First-principles data

Q: What does r²SCAN+D4 give for W18O49 (tungsten oxide) (No. 10)?
A: The lattice constant a is 14.030 Å, the lattice constant b is 3.781 Å, the lattice constant c is 17.696 Å and the cell angle β is 110.65 degrees.
Experiment gives it a = 18.334, b = 3.786, c = 14.044 Å (diffraction structure determination, on the paper's own axes).

Task: estimate the r²SCAN0 result for rhombohedral B4C.
Answer: formation energy -0.05 eV per atom
In the lab, it shows a formation enthalpy of -71.1 kJ/mol (298.15 K).